Q: What does LDA give for MgZn3S2Se2 (Fmm2) (on the lattice of MgCd3S2Se2)?
A: The calculated lowest direct band-gap energy E<sub>dir</sub> is 0.944 eV.

Task: estimate the HSE06+D3(BJ) result for zirconium disulphide (ZrS<sub>2</sub>) (R-3m).
Answer: calculated lowest direct band-gap energy E<sub>dir</sub> 2.200 eV

Task: estimate the HSE06 result for KScS<sub>2</sub> (P-3m1).
Answer: calculated lowest direct band-gap energy E<sub>dir</sub> 3.421 eV

Task: estimate the TASK result for Ga<sub>4</sub>BAs<sub>3</sub>Sb<sub>2</sub> (Cm).
Answer: calculated lowest direct band-gap energy E<sub>dir</sub> 1.174 eV

Q: What does TASK give for CdZn<sub>2</sub>Se<sub>2</sub>Te (P3m1)?
A: The calculated lowest direct band-gap energy E<sub>dir</sub> is 1.134 eV.

Q: What does HSE06 give for Na<sub>2</sub>Pb<sub>2</sub>S<sub>3</sub> (C2/m) ([001] axis strained uniaxially by +0.75%)?
A: The calculated lowest direct band-gap energy E<sub>dir</sub> is 2.098 eV.

Task: estimate the GW (G₀W₀@r²SCAN) result for Pb<sub>4</sub>CdSTe<sub>4</sub> (R-3m) (biaxially strained by +1.6% in the (0001) plane).
Answer: calculated lowest direct band-gap energy E<sub>dir</sub> 0.967 eV

Task: estimate the DD-RSH-CAM result for RbKLi<sub>2</sub>Se<sub>2</sub> (P4mm) (biaxially strained by -1.5% in the (110) plane).
Answer: calculated lowest direct band-gap energy E<sub>dir</sub> 4.508 eV

Task: estimate the AM05 result for sodium sulfhydrate (NaHS) (P2<sub>1</sub>/m) (using the NaHSe cell parameters).
Answer: calculated lowest direct band-gap energy E<sub>dir</sub> 2.818 eV

Q: What does LDA give for BaMgTe<sub>2</sub> (R-3m)?
A: The calculated lowest direct band-gap energy E<sub>dir</sub> is 1.519 eV.

Q: What does GW (G₀W₀@PBEsol) give for magnesium carbodiimide (MgCN<sub>2</sub>) (R-3m)?
A: The calculated lowest direct band-gap energy E<sub>dir</sub> is 6.568 eV.

Task: estimate the r²SCAN result for LaTeF (P63/mmc) (on the lattice of LaSeF).
Answer: calculated lowest direct band-gap energy E<sub>dir</sub> 1.112 eV

Task: estimate the PBEsol+D3(BJ) result for NaSbSe2 (R-3m) (+1.5% biaxial strain in the (11-20) plane, other dimensions held).
Answer: calculated lowest direct band-gap energy E<sub>dir</sub> 0.883 eV
Experiment gives unstrained NaSbSe2 (Fm-3m) a band gap of 1.3 eV (298 K, approximate).

Q: What does HSE06 give for In2Al2SbAs3 (P-4m2) (-0.75% uniaxial strain along [001])?
A: The calculated lowest direct band-gap energy E<sub>dir</sub> is 1.063 eV, the strain energy per atom is 0.271 meV atom⁻¹ and the uniaxial stress σ (positive in tension) is -0.428 GPa.

Q: What does LDA give for GeSi3 (Pmma) (+1% uniaxial strain along [100])?
A: The calculated lowest direct band-gap energy E<sub>dir</sub> is 0.339 eV.

Task: estimate the HSE06 result for BeZn<sub>2</sub>STe<sub>2</sub> (P6<sub>3</sub>mc) (biaxially strained by -1.5% in the (11-20) plane).
Answer: calculated lowest direct band-gap energy E<sub>dir</sub> 1.441 eV, strain energy per atom 4.074 meV atom⁻¹ and average in-plane stress (σ<sub>xx</sub> + σ<sub>yy</sub>)/2 (tensile > 0) -1.847 GPa

Task: estimate the DD-r²SCANH+SOC result for Cs<sub>4</sub>RbCuO<sub>2</sub>Te (P4/mmm).
Answer: calculated lowest direct band-gap energy E<sub>dir</sub> 3.137 eV

Task: estimate the r²SCAN result for MgGa2Se4 (Fd-3m) (on the lattice of MgSc2Se4).
Answer: calculated lowest direct band-gap energy E<sub>dir</sub> 0.877 eV
Experiment gives unstrained MgGa2Se4 (defect chalcopyrite-like, tetragonal, I-4) a band gap of 2.96 eV (powder, 300 K, UV-Vis-NIR diffuse reflectance).

Task: estimate the PBEsol result for cubic antiperovskite Mg<sub>3</sub>NSb (biaxially strained by +0.8% in the (001) plane).
Answer: calculated lowest direct band-gap energy E<sub>dir</sub> 0.868 eV
Experiment gives Mg3NSb (Pm-3m) a smallest direct gap of 1.3 eV (film, 295 K, optical absorption onset).

Q: What does vdW-DF give for TiPt<sub>2</sub>S<sub>3</sub>Se<sub>3</sub> (P3m1) (using the HfPt<sub>2</sub>S<sub>3</sub>Se<sub>3</sub> cell parameters) (remark: doubtful: the gap is so narrow that the bands may be crossed or inverted)?
A: The calculated lowest direct band-gap energy E<sub>dir</sub> is 0.253 eV.

Q: What does M11 give for Sr2F2ClBr (P4mm)?
A: The calculated lowest direct band-gap energy E<sub>dir</sub> is 11.75 eV.

Task: estimate the SCAN result for CrVO4-type indium orthovanadate.
Answer: calculated lowest direct band-gap energy E<sub>dir</sub> 3.479 eV

Task: estimate the PBEsol result for AlPS<sub>3</sub>Se (P1) (+1.6% biaxial strain parallel to (001), zero out-of-plane strain).
Answer: calculated lowest direct band-gap energy E<sub>dir</sub> 2.035 eV

Q: What does TPSS give for ordered Hf<sub>0.75</sub>Ti<sub>0.25</sub>S<sub>2</sub> (C2/m)?
A: The calculated lowest direct band-gap energy E<sub>dir</sub> is 0.283 eV.

Q: What does r²SCAN give for Pb<sub>3</sub>CdTe<sub>4</sub> (Cmmm) (remark: doubtful: the gap is so narrow that the bands may be crossed or inverted)?
A: The calculated lowest direct band-gap energy E<sub>dir</sub> is 1.022 eV.

Task: estimate the HSE06 result for chalcopyrite ZnSiP2 (I-42d) (+1.5% biaxial strain in the (001) plane).
Answer: calculated lowest direct band-gap energy E<sub>dir</sub> 1.843 eV
Experiment gives unstrained ZnSiP2 (chalcopyrite, I-42d) a smallest direct gap of 2.96 eV (298 K, at Gamma).

Task: estimate the mBJ result for SnHfSi<sub>2</sub>O<sub>8</sub> (Cmm2) (using the SnGeSi<sub>2</sub>O<sub>8</sub> cell parameters).
Answer: calculated lowest direct band-gap energy E<sub>dir</sub> 5.171 eV

Q: What does PBEsol give for LiGaS2 (I-42d) (remark: doubtful: two programs disagree under PBEsol)?
A: The calculated lowest direct band-gap energy E<sub>dir</sub> is 2.995 eV.
In experiments on LiGaS2 (Pna21), the band gap is 4.15 eV.

Q: What does DD-r²SCANH give for HfSnO4 (Cmmm) (-3% biaxial strain in the (001) plane)?
A: The calculated lowest direct band-gap energy E<sub>dir</sub> is 5.311 eV.

Task: estimate the r²SCAN0 result for Cs2Li4Br5Cl (I-42m).
Answer: calculated lowest direct band-gap energy E<sub>dir</sub> 6.931 eV

Q: What does DSH give for zincblende gallium mononitride (F-43m) (under 6 GPa)?
A: The calculated lowest direct band-gap energy E<sub>dir</sub> is 3.614 eV.
In the lab, GaN (sphalerite, F-43m) at ambient pressure shows a band gap of 3.27 eV.

Q: What does HSE03 give for ordered SrS<sub>0.25</sub>Se<sub>0.75</sub> (P4/mmm)?
A: The calculated lowest direct band-gap energy E<sub>dir</sub> is 2.935 eV.